ordered W₀.₇₅Mo₀.₂₅SSe [P3m1] by GFN1-xTB (tight binding) → calculated smallest direct gap 1.765 eV
L12 Ni₃Ge [Pm-3m] by MS2 → mean Fermi velocity 1.764 10⁵ m/s
Ni by DFT (PBEsol) → bulk modulus 226 GPa [observed: bulk modulus 186 GPa]
Mn₃Ni₂AgP₃ [Amm2], -1.6% (001) biaxial strain by RPBE → net moment 0.69 μB per atom